{"compound": "Al2AgZr2", "space_group": "#127", "method": "PET-OMat-S (machine-learned potential)", "C44 [GPa]": 100.4, "ν_VRH": 0.220, "vL (polycrystal) [km/s]": 5.698, "polycrystalline transverse sound velocity [km/s]": 3.416, "θD from elastic constants [K]": 419.5}
{"compound": "CdCu2GeSe3Te", "space_group": "#8", "method": "HSE06", "calculated lowest direct band-gap energy E_dir [eV]": 0.813, "hole effective mass (harmonic mean over directions) [m_0]": 0.236}
{"compound": "AlIn2Zr", "space_group": "#119", "method": "PBEsol", "remark": "without LO-TO splitting", "highest Γ-point phonon frequency [cm⁻¹]": 219}
{"compound": "ZnNaRb2F6", "space_group": "#139", "system": "in the K2NaZnF6 lattice", "method": "HSE06", "calculated energy gap [eV]": 0.00}
{"compound": "CdZn2C3N6", "space_group": "#12", "method": "MS-B86bl", "volume per atom [Å³ per atom]": 11.9}
{"compound": "Na2KRbSeS", "space_group": "#44", "method": "PBEsol", "wavenumber of the lowest-lying optical phonon at the Brillouin zone centre (negative if imaginary) [cm⁻¹]": 51.68, "ε∞ (isotropic average)": 3.813, "isotropically averaged refractive index n(λ → ∞)": 1.953}
{"compound": "BaO (baria)", "space_group": "#216", "method": "LDA", "enthalpy of formation [eV atom⁻¹]": -2.75, "expt.": "BaO (NaCl type, Fm-3m): formation enthalpy = -553.5 kJ/mol (298 K)"}
{"compound": "GeCrTe3", "space_group": "#148", "method": "rVV10", "largest atomic spin magnetic moment [Bohr magnetons]": 3.107, "expt.": "ordered moment = 3 μB (layered van der Waals crystal, ferromagnetic, single crystal, for Cr, 10 K, magnetization)"}
{"compound": "Cu3RuTi4", "space_group": "#99", "method": "LDA", "volume per atom [Å³ per atom]": 13.6}
{"compound": "MgAl2Se4", "space_group": "I-42m", "system": "-1.5% biaxial strain in the (001) plane", "method": "r²SCAN", "E_strained − E_unstrained [meV per atom]": 3.167, "avg. in-plane stress (+ = tension) [GPa]": -1.368}
{"compound": "Rb5Cs3Se4", "space_group": "#6", "method": "PET-OMAD-S (machine-learned potential)", "remark": "without LO-TO splitting", "highest Γ-point phonon frequency [cm⁻¹]": 117}
{"compound": "CdZn3SSe2Te", "space_group": "#1", "system": "+1.6% strain along the [001] axis, no transverse cell relaxation", "method": "r2SCAN0", "calculated energy gap [eV]": 2.86}
{"compound": "Zn3Mg3S4Se2", "space_group": "#99", "method": "r²SCAN", "calculated energy gap [eV]": 0.78}
{"compound": "SnTi2GeO8", "space_group": "#65", "system": "in the Hf2SnGeO8 lattice", "method": "evGW0@r2SCAN", "calculated energy gap [eV]": 3.00}
{"compound": "PdAl4Si", "space_group": "I41/amd", "method": "LDA", "calculated energy gap [eV]": 0.00}
{"compound": "W2BiCuO8", "space_group": "#1", "system": "(001)-plane biaxial strain: +0.5%", "method": "PBEsol", "static k value": 42.3}
{"compound": "RuRh", "space_group": "P-6m2", "method": "PBEsol", "(ρλ)_ab [10⁻¹⁶ Ω m²]": 4.699, "product of resistivity and electron mean free path along the c direction [10⁻¹⁶ Ω m²]": 5.135}
{"compound": "Hf2Si2TeSe", "space_group": "#99", "method": "PET-MAD-S 1.6 (machine-learned potential)", "wavenumber of the lowest-lying optical phonon at the Brillouin zone centre (negative if imaginary) [cm⁻¹]": 73.90}
{"compound": "famatinite Cu3SbS4", "space_group": "#121", "system": "(100)-plane biaxial strain: +2.4%", "method": "PET-MAD-S 1.6 (machine-learned potential)", "wavenumber of the lowest-lying optical phonon at the Brillouin zone centre (negative if imaginary) [cm⁻¹]": 74.24}
{"compound": "AlYO2S", "space_group": "#99", "method": "PET-OMAD-S (machine-learned potential)", "remark": "without LO-TO splitting", "highest Γ-point phonon frequency [cm⁻¹]": 626}
{"compound": "BiFeLa3", "space_group": "#160", "system": "(0001)-plane biaxial strain: -2%", "method": "MACE-MPA-0 (machine-learned potential)", "E_strained − E_unstrained [meV per atom]": 7.346, "avg. in-plane stress (+ = tension) [GPa]": -2.014}
{"compound": "RhZrSb", "space_group": "#216", "method": "RPA@r2SCAN", "enthalpy of formation [eV atom⁻¹]": -1.09}
{"compound": "AlAuMoTi", "space_group": "#47", "method": "LDA", "electronic DOS in a window of about ±0.2 eV centered on the Fermi energy [states/eV per atom]": 0.673, "average vF [10⁵ m/s]": 3.068}
{"compound": "Ca2SnO4 (dicalcium stannate)", "space_group": "#55", "system": "at a pressure of 9 GPa", "method": "PBEsol", "calculated lowest direct band-gap energy E_dir [eV]": 3.172, "expt.": "Ca2SnO4 (Pbam) at ambient pressure: band gap = 5.05 eV"}